r2SCAN+rVV10 gives ordered BaTe0.5S0.5 [R-3m] an elastic shear modulus of 22.0 GPa, a Young's modulus of 55.4 GPa, a Poisson ratio of 0.26, a ρ_calc of 4.80 g/cm^3, a modulus of hydrostatic compression of 38.5 GPa and an elastic anisotropy (universal index) of 1.1.
r2SCAN+U predicts that WP3O9 [Cc] has an elastic shear modulus of 30.4 GPa, a Young's modulus of 76.2 GPa, a Poisson ratio of 0.25, a ρ_calc of 4.02 g/cm^3, a modulus of hydrostatic compression of 49.4 GPa and an elastic anisotropy (universal index) of 1.1.
r2SCAN+rVV10 predicts that Rb2AgRhCl6 [Fm-3m] has an elastic shear modulus of 17.1 GPa, a Young's modulus of 45.0 GPa, a Poisson ratio of 0.32, a ρ_calc of 3.99 g/cm^3, a modulus of hydrostatic compression of 40.8 GPa and an elastic anisotropy (universal index) of 0.29.
r2SCAN gives RhHf2N2 [I4/mmm] an elastic shear modulus of 151 GPa, a Young's modulus of 382 GPa, a Poisson ratio of 0.26, a ρ_calc of 13.2 g/cm^3, a modulus of hydrostatic compression of 269 GPa and an elastic anisotropy (universal index) of 0.36.
r2SCAN predicts that kagome iron monostannide [P6/mmm] has an elastic shear modulus of 52.4 GPa, a Young's modulus of 133 GPa, a Poisson ratio of 0.27, a ρ_calc of 7.89 g/cm^3, a modulus of hydrostatic compression of 94.6 GPa and an elastic anisotropy (universal index) of 0.31.
r2SCAN predicts that cerussite (PbCO3) [Pnma] has an elastic shear modulus of 22.9 GPa, a Young's modulus of 61.5 GPa, a Poisson ratio of 0.34, a ρ_calc of 6.58 g/cm^3, a modulus of hydrostatic compression of 61.2 GPa and an elastic anisotropy (universal index) of 0.56. Experiment gives PbCO3 (Pnma) a density of 6.51 g/cm³ (cerussite, single crystal, specific gravity, natural gem mineral) and a bulk modulus of 63 GPa (powder, high-pressure X-ray diffraction).
r2SCAN gives WFeIr2 [I4/mmm] an elastic shear modulus of 157 GPa, a Young's modulus of 403 GPa, a Poisson ratio of 0.28, a ρ_calc of 18.4 g/cm^3, a modulus of hydrostatic compression of 308 GPa and an elastic anisotropy (universal index) of 0.76.
r2SCAN predicts that Sc2MgHfAs4 [P2/m] has an elastic shear modulus of 58.5 GPa, a Young's modulus of 145 GPa, a Poisson ratio of 0.24, a ρ_calc of 6.02 g/cm^3, a modulus of hydrostatic compression of 91.8 GPa and an elastic anisotropy (universal index) of 0.30.
r2SCAN gives V3W3Mo [P-1] an elastic shear modulus of 89.3 GPa, a Young's modulus of 240 GPa, a Poisson ratio of 0.34, a ρ_calc of 12.9 g/cm^3, a modulus of hydrostatic compression of 257 GPa and an elastic anisotropy (universal index) of 0.42.
r2SCAN predicts that SnSi2O6 [C2/c] has an elastic shear modulus of 66.0 GPa, a Young's modulus of 165 GPa, a Poisson ratio of 0.25, a ρ_calc of 4.12 g/cm^3, a modulus of hydrostatic compression of 108 GPa and an elastic anisotropy (universal index) of 0.28.
r2SCAN predicts that CaTa2Ru3 [P4/mmm] has an elastic shear modulus of 85.6 GPa, a Young's modulus of 216 GPa, a Poisson ratio of 0.26, a ρ_calc of 11.4 g/cm^3, a modulus of hydrostatic compression of 149 GPa and an elastic anisotropy (universal index) of 0.31.
r2SCAN gives ScFe2CP [Cmcm] an elastic shear modulus of 88.2 GPa, a Young's modulus of 220 GPa, a Poisson ratio of 0.25, a ρ_calc of 5.49 g/cm^3, a modulus of hydrostatic compression of 146 GPa and an elastic anisotropy (universal index) of 0.22.
r2SCAN predicts that WCoB [Pnma] has an elastic shear modulus of 215 GPa, a Young's modulus of 536 GPa, a Poisson ratio of 0.25, a ρ_calc of 13.9 g/cm^3, a modulus of hydrostatic compression of 357 GPa and an elastic anisotropy (universal index) of 0.21. In experiments on WCoB (Pnma), the density is 13.69 g/cm³.
r2SCAN predicts that Pd3Ag2Sb2 [R-3m] has an elastic shear modulus of 16.9 GPa, a Young's modulus of 48.1 GPa, a Poisson ratio of 0.43, a ρ_calc of 10.1 g/cm^3, a modulus of hydrostatic compression of 106 GPa and an elastic anisotropy (universal index) of 18.
r2SCAN gives Sc4Ti3O12 [P1] an elastic shear modulus of 84.4 GPa, a Young's modulus of 219 GPa, a Poisson ratio of 0.30, a ρ_calc of 4.21 g/cm^3, a modulus of hydrostatic compression of 179 GPa and an elastic anisotropy (universal index) of 0.63.
r2SCAN predicts that La2MgAu4Ge3 [P-4m2] has an elastic shear modulus of 38.6 GPa, a Young's modulus of 102 GPa, a Poisson ratio of 0.32, a ρ_calc of 10.2 g/cm^3, a modulus of hydrostatic compression of 93.4 GPa and an elastic anisotropy (universal index) of 0.32.